Within PBE, AlFe2BiO6 [No. 146] (biaxial ε_∥ = -2.4%, (0001) plane) is found to have a unit-cell parameter a of 5.131 Å, a unit-cell edge length c of 14.52 Å, a mass density of 6.676 g cm⁻³, a nearest-neighbor distance averaged over all atoms of 1.963 Å, a smallest first-neighbour distance of aluminum of 1.938 Å and a maximum first-shell Al–neighbour separation r_max of 1.940 Å.
Within PBEsol, Ti2SrBaO6 [No. 38] is found to have a unit-cell parameter a of 7.846 Å, a cell length b of 5.588 Å, a unit-cell edge length c of 5.601 Å, a mass density of 5.635 g cm⁻³, a nearest-neighbor distance averaged over all atoms of 2.063 Å and a smallest first-neighbour distance of barium of 2.745 Å.
Within rVV10, Sn4SiC3 [Pmm2] (at 2 GPa) is found to have a unit-cell parameter a of 3.006 Å, a cell length b of 3.514 Å, a unit-cell edge length c of 14.31 Å, a mass density of 5.922 g cm⁻³, a nearest-neighbor distance averaged over all atoms of 2.227 Å and a smallest first-neighbour distance of tin of 2.117 Å.
Within r2SCAN, Hf2PbCaO6 [No. 38] (at 5 GPa) is found to have a unit-cell parameter a of 4.080 Å, a cell length b of 7.984 Å, a unit-cell edge length c of 8.031 Å, a mass density of 8.889 g cm⁻³, a nearest-neighbor distance averaged over all atoms of 2.123 Å and a smallest first-neighbour distance of hafnium of 2.010 Å.
Co6Fe6Er2P7 [No. 174] was studied in PBE, where its unit-cell parameter a equals 8.956 Å and its unit-cell edge length c equals 3.603 Å.
Within r2SCAN, antifluorite Mg2Ge (at 1 GPa) is found to have a unit-cell parameter a of 6.316 Å, a mass density of 3.196 g cm⁻³, a nearest-neighbor distance averaged over all atoms of 2.735 Å, a smallest first-neighbour distance of magnesium of 2.735 Å, a maximum first-shell Mg–neighbour separation r_max of 2.735 Å and a (V − V_0)/V_0 of -1.819 %. Experimentally, Mg2Ge (anti-fluorite, Fm-3m) at ambient pressure has a = 6.389 Å (298 K). Experimentally, Mg2Ge (antifluorite, Fm-3m) at ambient pressure has a density of 3.08 g/cm³.
In7P6As [R3m] was studied in PBEsol, where its unit-cell parameter a equals 4.178 Å, its unit-cell edge length c equals 71.64 Å, its mass density equals 4.896 g cm⁻³, its nearest-neighbor distance averaged over all atoms equals 2.551 Å, its smallest first-neighbour distance of phosphorus equals 2.543 Å and its maximum first-shell P–neighbour separation r_max equals 2.553 Å.
Within LDA, Rh2PtRu3 [No. 156] (biaxial ε_∥ = -1%, (0001) plane) is found to have a unit-cell parameter a of 2.662 Å, a unit-cell edge length c of 13.02 Å, a mass density of 14.63 g cm⁻³, a nearest-neighbor distance averaged over all atoms of 2.605 Å, a smallest first-neighbour distance of ruthenium of 2.563 Å and a maximum first-shell Ru–neighbour separation r_max of 2.732 Å.
AgGaSeS [I212121] (-2% biaxial strain in the (001) plane) was studied in r2SCAN, where its unit-cell parameter a equals 5.643 Å, its cell length b equals 5.862 Å, its unit-cell edge length c equals 11.02 Å, its mass density equals 5.258 g cm⁻³, its nearest-neighbor distance averaged over all atoms equals 2.379 Å and its smallest first-neighbour distance of sulfur equals 2.297 Å.
cubic PbTiO3 [Pm-3m] (at 12 GPa) was studied in PBE, where its unit-cell parameter a equals 3.889 Å, its mass density equals 8.555 g cm⁻³, its nearest-neighbor distance averaged over all atoms equals 2.106 Å, its smallest first-neighbour distance of titanium equals 1.945 Å, its maximum first-shell Ti–neighbour separation r_max equals 1.945 Å and its (V − V_0)/V_0 equals -5.902 %. When PbTiO3 (P4mm) at ambient pressure is measured, the density is 7.78 g/cm³ (ceramic). When PbTiO3 (cubic perovskite, Pm-3m) at ambient pressure is measured, a = 3.961 Å.
CaAl2Si2-type Cd2BaAs2 was studied in r2SCAN, where its unit-cell parameter a equals 4.546 Å, its unit-cell edge length c equals 7.739 Å, its mass density equals 6.138 g cm⁻³ and its nearest-neighbor distance averaged over all atoms equals 2.866 Å. As measured, it has a = 4.516 Å (powder, Guinier X-ray diffraction).
Within PBE, NbTaC2 [No. 174] (at 8 GPa) is found to have a unit-cell parameter a of 5.231 Å, a unit-cell edge length c of 5.992 Å, a mass density of 10.45 g cm⁻³, a nearest-neighbor distance averaged over all atoms of 2.151 Å, a smallest first-neighbour distance of niobium of 2.139 Å and a maximum first-shell Nb–neighbour separation r_max of 2.180 Å.
Within PBE, In5Al3O12 [No. 1] is found to have a unit-cell parameter a of 5.224 Å, a cell length b of 5.386 Å, a unit-cell edge length c of 7.747 Å, a mass density of 6.454 g cm⁻³ and a nearest-neighbor distance averaged over all atoms of 1.978 Å.
AlGaIn2O6 [No. 187] (biaxial ε_∥ = +1%, (0001) plane) was studied in PBE, where its unit-cell parameter a equals 3.362 Å, its unit-cell edge length c equals 12.01 Å, its mass density equals 5.963 g cm⁻³, its nearest-neighbor distance averaged over all atoms equals 1.987 Å, its smallest first-neighbour distance of aluminum equals 1.879 Å and its maximum first-shell Al–neighbour separation r_max equals 1.941 Å.
Mo2WN3 [No. 164] (biaxial ε_∥ = +3%, (0001) plane) was studied in PBEsol, where its unit-cell parameter a equals 2.915 Å, its unit-cell edge length c equals 16.76 Å, its mass density equals 11.25 g cm⁻³, its nearest-neighbor distance averaged over all atoms equals 2.180 Å, its smallest first-neighbour distance of nitrogen equals 2.175 Å and its maximum first-shell N–neighbour separation r_max equals 2.205 Å.
Within PBEsol, K2As2SnS6 [No. 147] (uniaxial strain ∥ [11-20]: -0.75%) is found to have a unit-cell parameter a of 6.665 Å, a unit-cell edge length c of 7.225 Å, a mass density of 3.238 g cm⁻³, a nearest-neighbor distance averaged over all atoms of 2.463 Å, a smallest first-neighbour distance of sulfur of 2.278 Å and a maximum first-shell S–neighbour separation r_max of 2.569 Å. In experiments on unstrained K2As2SnS6 (P-3), a = 6.717, c = 7.204 Å (single crystal, single-crystal X-ray diffraction). In experiments on unstrained K2As2SnS6 (phase not stated), the density is 3.18 g/cm³ (calculated from X-ray cell).
MoWSe2Te2 [No. 156] was studied in rev-vdW-DF2, where its unit-cell parameter a equals 3.418 Å, its unit-cell edge length c equals 13.59 Å, its mass density equals 8.369 g cm⁻³, its nearest-neighbor distance averaged over all atoms equals 2.613 Å, its smallest first-neighbour distance of tungsten equals 2.562 Å and its maximum first-shell W–neighbour separation r_max equals 2.726 Å.
Within PBE, ZrTi3O8 [C222] is found to have a unit-cell parameter a of 5.448 Å, a cell length b of 10.03 Å, a unit-cell edge length c of 5.456 Å, a mass density of 4.042 g cm⁻³ and a nearest-neighbor distance averaged over all atoms of 1.956 Å.
Within PBE+U, NaLiFeF5 [P-1] is found to have a unit-cell parameter a of 5.452 Å, a cell length b of 5.852 Å and a unit-cell edge length c of 7.460 Å.
Within PBEsol, GeSiCSn [No. 25] is found to have a unit-cell parameter a of 3.145 Å, a cell length b of 4.048 Å, a unit-cell edge length c of 5.639 Å, a mass density of 5.353 g cm⁻³ and a nearest-neighbor distance averaged over all atoms of 2.107 Å.
Within PBE, TiZrBa2O6 [No. 123] (biaxial ε_∥ = +1%, (110) plane) is found to have a unit-cell parameter a of 4.161 Å, a unit-cell edge length c of 8.317 Å, a mass density of 5.878 g cm⁻³, a nearest-neighbor distance averaged over all atoms of 2.210 Å, a smallest first-neighbour distance of zirconium of 2.081 Å and a maximum first-shell Zr–neighbour separation r_max of 2.178 Å.
ThNi2Ge2 [I4/mmm] was studied in r2SCAN, where its unit-cell parameter a equals 4.163 Å, its unit-cell edge length c equals 9.669 Å, its mass density equals 9.804 g cm⁻³, its nearest-neighbor distance averaged over all atoms equals 2.532 Å, its smallest first-neighbour distance of thorium equals 3.190 Å and its maximum first-shell Th–neighbour separation r_max equals 3.546 Å. In the lab, it shows a = 4.161, c = 9.677 Å (ThCr2Si2 type).
ZrI4 [No. 15] (biaxial ε_∥ = -2.25%, (001) plane) was studied in PBE+D3(BJ), where its unit-cell parameter a equals 13.19 Å, its cell length b equals 8.076 Å, its unit-cell edge length c equals 7.117 Å, its mass density equals 5.247 g cm⁻³, its nearest-neighbor distance averaged over all atoms equals 2.778 Å and its smallest first-neighbour distance of zirconium equals 2.708 Å. When unstrained ZrI4 (phase not stated) is measured, the density is 4.85 g/cm³ (cubic).
Within PBE+U, LiNiSiO4 [Imma] is found to have a unit-cell parameter a of 5.402 Å, a cell length b of 5.676 Å and a unit-cell edge length c of 8.368 Å.
Cd2Mg5O7 [No. 139] (biaxial ε_∥ = +1.5%, (001) plane) was studied in PBE, where its unit-cell parameter a equals 3.205 Å, its unit-cell edge length c equals 30.63 Å, its mass density equals 4.838 g cm⁻³, its nearest-neighbor distance averaged over all atoms equals 2.112 Å, its smallest first-neighbour distance of cadmium equals 2.266 Å and its maximum first-shell Cd–neighbour separation r_max equals 2.321 Å.
Within r2SCAN, PbCuSe2 [P4/mmm] is found to have a unit-cell parameter a of 4.079 Å, a unit-cell edge length c of 5.580 Å, a mass density of 7.666 g cm⁻³ and a nearest-neighbor distance averaged over all atoms of 2.790 Å.
Within PBEsol, K2SbNbO6 [No. 123] is found to have a unit-cell parameter a of 3.987 Å, a unit-cell edge length c of 7.939 Å, a mass density of 5.117 g cm⁻³ and a nearest-neighbor distance averaged over all atoms of 2.152 Å.
Within PBEsol, ScRhLi2O4 [No. 164] is found to have a unit-cell parameter a of 3.166 Å, a unit-cell edge length c of 11.05 Å, a mass density of 3.906 g cm⁻³, a nearest-neighbor distance averaged over all atoms of 1.846 Å, a smallest first-neighbour distance of oxygen of 1.766 Å and a maximum first-shell O–neighbour separation r_max of 1.769 Å.
In8Te3Se2S3 [P4mm] was studied in PBE, where its unit-cell parameter a equals 3.623 Å, its unit-cell edge length c equals 30.93 Å, its mass density equals 6.362 g cm⁻³ and its nearest-neighbor distance averaged over all atoms equals 3.083 Å.
LaYAl2O6 [I-42m] (at 3 GPa) was studied in PBEsol, where its unit-cell parameter a equals 5.230 Å, its unit-cell edge length c equals 7.510 Å, its mass density equals 6.107 g cm⁻³, its nearest-neighbor distance averaged over all atoms equals 1.984 Å, its smallest first-neighbour distance of aluminum equals 1.877 Å and its maximum first-shell Al–neighbour separation r_max equals 1.888 Å.
Within PBEsol, AlIn2P3 [No. 9] is found to have a unit-cell parameter a of 7.019 Å, a cell length b of 12.17 Å, a unit-cell edge length c of 7.018 Å, a mass density of 4.105 g cm⁻³, a nearest-neighbor distance averaged over all atoms of 2.425 Å and a lattice parameter β (conventional cell) of 109.4 degrees.
Within PBEsol, trigonal FePO4 (remark: not the ground state) is found to have a unit-cell parameter a of 5.107 Å, a unit-cell edge length c of 11.31 Å, a mass density of 2.941 g cm⁻³, a nearest-neighbor distance averaged over all atoms of 1.595 Å, a smallest first-neighbour distance of phosphorus of 1.542 Å and a maximum first-shell P–neighbour separation r_max of 1.545 Å. Experimentally, it has a = 5.048, c = 11.215 Å (rodolicoite) and a density of 3.02 g/cm³ (α, trigonal).